{"formula": "Pt4NiAg", "sg": "P4/mmm, no. 123", "case": "antiferromagnetic order between adjacent (100) planes", "xc": "BEEF-vdW", "net magnetization [Bohr magnetons per atom]": 0.00}
{"formula": "HfNbF6", "sg": "Fm-3m, no. 225", "xc": "r2SCAN", "remark": "doubtful: a missing or small moment may come from starting with too little spin, or none", "mean atomic volume [Å3/atom]": 17.7}
{"formula": "CaCr2S4", "sg": "P2/m", "case": "spins 120° spiral", "xc": "HSE06", "largest on-site spin moment [μ_B]": 3.058, "E − E(FM start) [meV per Cr atom]": -0.843}
{"formula": "lead diselenide", "sg": "Pbcn, no. 60", "xc": "GW (G0W0 from r2SCAN)", "calculated bandgap [eV]": 0.59}
{"formula": "Hf3PtSe8", "sg": "P1, no. 1", "case": "(001) in-plane biaxial strain of -3%, no out-of-plane cell relaxation", "xc": "HSE06+D3", "avg. NN distance r_NN [Å]": 2.564, "distance from selenium to the closest atom in its first coordination shell [Å]": 2.506, "first-shell Se bond distance (max.) [Å]": 2.709}
{"formula": "Zr3Ti3Ir2", "sg": "R32, no. 155", "xc": "PBEsol", "mean atomic volume [Å3/atom]": 17.2}
{"formula": "Nb8Au", "sg": "I4/mmm, no. 139", "case": "(001) plane strained biaxially by +2%", "xc": "LDA (VWN)", "calculated bandgap [eV]": 0.00}
{"formula": "RhTeCl", "sg": "C2/m, no. 12", "case": "strained +3.6% in shear between [001] and [010]", "xc": "r2SCAN+rVV10", "harmonic average of the effective mass of holes over crystal directions [m_0]": 1.329}
{"formula": "Sn5Ge3O8", "sg": "P4mm, no. 99", "case": "(001) plane strained biaxially by +1.2%", "xc": "rev-vdW-DF2", "relative change in the (001) interplanar spacing [%]": -0.830}
{"formula": "Sn3NO4F3", "sg": "R3", "xc": "LDA", "remark": "doubtful: it includes the strain energy of another functional's geometry", "formation energy [eV per atom]": -1.58}
{"formula": "Fe7Pt", "sg": "Pmmm", "xc": "MACE-MPA-0 (machine-learned potential)", "formation energy [eV per atom]": -0.03}
{"formula": "Al4CO4", "sg": "Cmc21", "case": "-1% uniaxial strain along [100]", "xc": "HSE06", "unit cell dimension a [Å]": 5.676, "cell length b [Å]": 8.587, "lattice constant c [Å]": 9.122, "ρ [g cm⁻³]": 2.748, "avg. NN distance r_NN [Å]": 1.797, "distance from carbon to the closest atom in its first coordination shell [Å]": 1.892, "expt.": "Al4CO4 (Cmc21): a = 5.76, b = 8.537, c = 9.121 Å (diffraction, on the paper's own axes)"}
{"formula": "CrMoCN", "sg": "P3m1, no. 156", "case": "(0001) in-plane biaxial strain of +2%, no out-of-plane cell relaxation", "xc": "PBEsol", "avg. NN distance r_NN [Å]": 2.092, "distance from nitrogen to the closest atom in its first coordination shell [Å]": 2.077, "first-shell N bond distance (max.) [Å]": 2.175}
{"formula": "Ba2NiO4", "sg": "Fd-3m", "xc": "PBEsol", "calculated bandgap [eV]": 0.00}
{"formula": "Sr5CaHg4", "sg": "P4/mmm, no. 123", "xc": "r2SCAN", "ρ [g cm⁻³]": 6.134, "avg. NN distance r_NN [Å]": 3.464, "unit cell dimension a [Å]": 3.975, "lattice constant c [Å]": 21.94, "mean Hg-site bond distance (CN = 8) [Å]": 3.432}
{"formula": "Fr3NaBrCl3", "sg": "Amm2, no. 38", "xc": "r2SCAN", "mean atomic volume [Å3/atom]": 41.0}
{"formula": "SrNiO3", "sg": "P63mc", "xc": "r2SCAN", "mean atomic volume [Å3/atom]": 12.0}
{"formula": "C6H8Tl2O4", "sg": "P-1", "xc": "r2SCAN+D3(BJ)", "remark": "doubtful", "harmonic average of the effective mass of holes over crystal directions [m_0]": 2.095}
{"formula": "RuRh3Co2", "sg": "P3m1, no. 156", "xc": "PBEsol", "average DOS within approximately ±0.2 eV of the Fermi level [states/eV per atom]": 1.264, "spin polarization around the Fermi energy [%]": -16.20, "largest on-site spin moment [μ_B]": 1.696}
{"formula": "Ti2Cu3", "sg": "P4/nmm, no. 129", "case": "strained +2.25% in shear between [100] and [001]", "xc": "PBEsol", "average DOS within approximately ±0.2 eV of the Fermi level [states/eV per atom]": 0.485, "spin polarization around the Fermi energy [%]": -4.47, "largest on-site spin moment [μ_B]": 0.237, "E_strain [meV/atom]": 1.882, "τ_shear [GPa]": 2.006}
{"formula": "MnAl6", "sg": "Cmcm, no. 63", "case": "[001] axis strained by -2.25%, remaining dimensions unchanged", "xc": "r2SCAN+rVV10", "calculated bandgap [eV]": 0.00, "expt.": "unstrained MnAl6 (Cmcm): band gap 0 eV (metallic, no gap)"}
{"formula": "CoPtNi6Si8", "sg": "Pm", "case": "-1% biaxial strain in the (001) plane", "xc": "PBEsol", "average DOS within approximately ±0.4 eV of the Fermi level [states/eV per atom]": 0.271, "E_strain [meV/atom]": 2.202, "average of the two in-plane principal stresses (tension taken as positive) [GPa]": -2.485}
{"formula": "Ti4Mn2Rh4Au2Al3Ga", "sg": "Fmm2, no. 42", "case": "under uniaxial strain of +3% in the [010] direction", "xc": "HSEsol", "calculated bandgap [eV]": 0.00}
{"formula": "CN6O", "sg": "Pnma, no. 62", "case": "at a pressure of 2 GPa", "xc": "LDA", "calculated bandgap [eV]": 3.28}
{"formula": "MgCu2Cl6", "sg": "C2/m, no. 12", "xc": "rVV10", "net magnetization [Bohr magnetons per atom]": 0.22}
{"formula": "NaAgI6", "sg": "P-1, no. 2", "xc": "HSE06", "formation energy [eV per atom]": -0.46}
{"formula": "Ca2Ni2O5", "sg": "P4/mmm, no. 123", "case": "(110) plane strained biaxially by +2.4%", "xc": "HSE06", "mean atomic volume [Å3/atom]": 11.3}
{"formula": "BaAu", "sg": "Pm-3m", "xc": "r2SCAN+D3(BJ)", "average DOS within approximately ±0.2 eV of the Fermi level [states/eV per atom]": 0.801, "avg. Fermi velocity v_F [10⁵ m/s]": 6.276}
{"formula": "GeCO4", "sg": "I-4, no. 82", "xc": "CAM-B3LYP", "energy at which optical absorption first reaches 10 per micrometre [eV]": 10.93, "reflectance R at λ = 589 nm [%]": 4.733, "index of refraction n for 589 nm light": 1.556, "optical extinction coefficient at a wavelength of 589 nm": 0.000, "index of refraction n for 193 nm light": 1.632, "optical extinction coefficient at a wavelength of 193 nm": 0.000}
{"formula": "Te3As4", "sg": "R-3m", "xc": "rev-vdW-DF2", "mean atomic volume [Å3/atom]": 26.1}
{"formula": "CaZrSeO6", "sg": "P312, no. 149", "case": "with the lattice vectors of CaZrTeO6", "xc": "PET-OMat-S (machine-learned potential)", "polycrystalline shear modulus in the Voigt-Reuss-Hill approximation [GPa]": 37.12, "Young's modulus E in the Hill approximation [GPa]": 94.68, "stiffness matrix element C11 [GPa]": 183.4, "stiffness matrix element C12 [GPa]": 85.20, "stiffness matrix element C13 [GPa]": 23.62, "stiffness matrix element C33 [GPa]": 80.70}
{"formula": "Pt12AlSi3", "sg": "P4/mmm", "xc": "PBEsol", "average DOS within approximately ±0.4 eV of the Fermi level [states/eV per atom]": 0.387}